First-principles data

| Formula | Space group | Case | lab value | Method | Result |
|---|---|---|---|---|---|
| CrVBi2 | P-3m1 | -0.8% biaxial strain in the (0001) plane | - | DFT (PBEsol) | theoretical Eg 0.0 eV |
| InAlP2 | P3m1 | - | Al0.5In0.5P (alloy, F-43m): smallest direct gap = 2.69 eV (film, 5 K) | PBE0@PBE | theoretical Eg (direct) 2.915 eV |
| GaAl2AsSb2 | P3m1 | -0.75% biaxial strain in the (0001) plane | - | B3PW91 | theoretical Eg 1.1 eV |
| As2Te2S | R3m | - | - | PBE+D3(BJ) | formation energy 0.0 eV/atom |